Calculated properties

When monoclinic Ca₂CdI₆ in #12 is calculated with r2SCAN+rVV10, the volume is 38.8 Å³ per atom.

When a randomly substituted solid solution of Tb₀.₇₅Nb₀.₂₅B₂ in #191 is calculated with r²SCAN, the volume is 11.4 Å³ per atom.

When trigonal La₂Co₃ in #164 is calculated with r2SCAN+rVV10, the volume is 22.7 Å³ per atom. In the lab, La2Co3 (Cmce) shows a volume of 19.59 Å³/atom (diffraction).

We ran r²SCAN on cubic Cu₂MgMn₃O₈ in #212 and found that its volume is 10.0 Å³ per atom.

We ran r²SCAN on a randomly substituted solid solution of Cr₀.₇₇₈Nb₀.₂₂₂Si₂ in #180 and found that its volume is 12.3 Å³ per atom.

We ran r²SCAN on Bi2(SO4)3 in R-3 and found that its volume is 16.9 Å³ per atom.

When MgSc2S4 in Fd-3m is calculated with r²SCAN, the volume is 21.6 Å³ per atom. Experimentally, MgSc2S4 (Fd-3m) has a volume of 21.43 Å³/atom (diffraction).

When Ca3MnN3 in Cmcm is calculated with r²SCAN, the volume is 15.2 Å³ per atom.

When a randomly substituted solid solution of Ba₂Y₀.₇₅Tm₀.₂₅RuO₆ in #225 is calculated with r²SCAN, the volume is 14.5 Å³ per atom.

We ran r²SCAN on tetragonal ScZrN₂ in #123 and found that its volume is 11.7 Å³ per atom.

We ran r2SCAN+rVV10 on monoclinic PdBrCl in #14 and found that its volume is 24.4 Å³ per atom.

We ran r²SCAN on monoclinic Ti₂Te in #12 and found that its volume is 20.7 Å³ per atom.

When tetragonal PrOsPO in #129 is calculated with r²SCAN, the volume is 17.2 Å³ per atom.

We ran r²SCAN on 2H-BaNiO3 in P63/mmc and found that its volume is 13.2 Å³ per atom. In the lab, it shows a volume of 13.20 Å³/atom (diffraction).

We ran r²SCAN on Ta4AlC3 in P63/mmc and found that its volume is 12.8 Å³ per atom. Experiment gives Ta4AlC3 (P63/mmc) a volume of 12.64 Å³/atom (293 K, diffraction).

When Sr3NiRhO6 in R-3c is calculated with r²SCAN, the volume is 13.3 Å³ per atom.